DFT results

Formula	Symmetry	Case	experiment	Theory	Remark	Result
KCo2Hg9	P6/mmm	+2% uniaxial strain along [1-100]	-	GGA-PBE	-	cell length a 9.199 Å; lattice constant c 4.208 Å; theoretical density 10.74 g/cc; average nearest-neighbor distance 2.877 Å; shortest bond length from Co to its first coordination sphere 2.633 Å; largest Co–ligand distance in the first coordination shell 2.983 Å
Ru₃LuC	Pm3̄m, #221	under biaxial strain of +2.4% in the (110) plane, other dimensions fixed	-	GGA-PBEsol	-	calculated E_gap 0.00 eV
gallium phosphide	-	same cell size and shape as GaAs	unstrained GaP (zinc blende, F-43m): band gap 2.34 eV (10 K)	LAK	-	calculated E_gap 1.44 eV
Sr2HfTiO6	Amm2	+2% biaxial strain in the (001) plane	-	GGA-PBEsol	-	cell length a 8.079 Å; length of lattice vector b 5.809 Å; lattice constant c 5.653 Å; theoretical density 6.229 g/cc; average nearest-neighbor distance 2.085 Å; shortest bond length from Ti to its first coordination sphere 1.869 Å
ordered W₀.₂₅Mo₀.₇₅S₂	Pmm2, #25	-	-	GFN1-xTB (tight binding)	doubtful: it relaxed to a cell whose proportions differ from the given one's by over 8%	electron band mass 0.83 mₑ
Ga2AsBr	R3m	+1% biaxial strain in the (0001) plane, other dimensions held	-	rev-vdW-DF2	without LO-TO splitting	maximum zone-center phonon frequency (no LO-TO splitting) 259 1/cm
MoNbO₅	Amm2, #38	(001) in-plane biaxial strain of -1.5%	-	CHGNet 0.3.0 (machine-learned potential)	-	atomic volume 13.9 A^3/atom
CoPt5GeSi5	Pm	-	-	GGA-PBE	-	atomic volume 14.5 A^3/atom
Nb2CSi	R-3m	-	-	GGA-PBEsol	-	density of electronic states g(E) within roughly 0.2 eV on either side of the Fermi level 0.674 states/eV per atom; ⟨v_F⟩ 4.869 10⁵ m/s
4H-silicon carbide	-	(0001) in-plane biaxial strain of -1%	-	PET-OMat-S (machine-learned potential)	-	ΔE vs. the undeformed cell 3.900 meV per atom; average in-plane normal stress (+ tensile, − compressive) -6.075 GPa
cubic strontium titanate	-	(111) in-plane biaxial strain of +0.75%	unstrained SrTiO3 (cubic perovskite, Pm-3m): smallest direct gap 3.75 eV (Γ-Γ)	GW (G0W0@PBE)	-	calculated smallest direct gap 3.567 eV
ordered MgS₀.₇₅Te₀.₂₅	Cm, #8	under 4 GPa	-	GGA-PBEsol	-	calculated E_gap 1.97 eV